| crystal | symmetry | case | theory | remark | highest optical phonon frequency at Γ [cm^-1] | expt. |
|---|---|---|---|---|---|---|
| Li3Al | Fm-3m | - | hybrid DFT (HSE06) | without LO-TO splitting | 387 | - |
| Mg2YCo2 | I4/mmm | - | DFT (r2SCAN) | without LO-TO splitting | 323 | - |
| W<sub>8</sub>NbMo | P-1, #2 | -4.5% biaxial strain parallel to (001) | DFT (PBEsol) | without LO-TO splitting | 294 | - |
| CaB2C2 | Pnnm | - | PET-OMAD-S (machine-learned potential) | without LO-TO splitting | 1063 | - |
| V2Os | P-3m1 | - | SevenNet-l3i5 (machine-learned potential) | without LO-TO splitting | 234 | - |
| ordered Cd<sub>0.5</sub>Zn<sub>0.5</sub>Te | Pmm2, #25 | +1% biaxial strain parallel to (001) | DFT (PBEsol) | without LO-TO splitting | 184 | - |
| ω-Nb | P6/mmm, #191 | - | HSE03 | without LO-TO splitting | 202 | - |
| galena (PbS) | - | -0.5% strain applied along the [110] axis | DFT (PBEsol) | without LO-TO splitting | 73 | unstrained PbS (Fm-3m): highest zone-centre phonon 65.04 cm⁻¹ (300 K, zone-centre TO phonon) |
| BaSrTe<sub>2</sub>O<sub>6</sub> | R-3, #148 | - | DFT (PBEsol) | without LO-TO splitting | 698 | - |
| MnPb<sub>4</sub> | Im-3m, #229 | - | hybrid DFT (HSE06) | without LO-TO splitting | 180 | - |
| Pd<sub>2</sub>Ga<sub>3</sub> | P-3m1, #164 | - | MACE-MPA-0 (machine-learned potential) | without LO-TO splitting | 208 | - |
| ordered Ta<sub>0.5</sub>Nb<sub>0.5</sub>N | P-6, #174 | - | PET-OMat-S (machine-learned potential) | without LO-TO splitting | 670 | - |